First-principles data

In experiments on LaFeO3 (Pnma), the volume is 12.14 Å³/atom (275 K, diffraction). rhombohedral LaFeO3 (R-3c) was studied in DFT-PBE, where its cell volume per atom equals 12 A^3/atom.
Within PET-OMat-S (machine-learned potential), MnFeCo3Ni3 (P4mm) (-1% uniaxial strain along [110]) is found to have a strain energy of 0.799 meV per atom and an axial stress under uniaxial loading (tensile positive) of -2.372 GPa.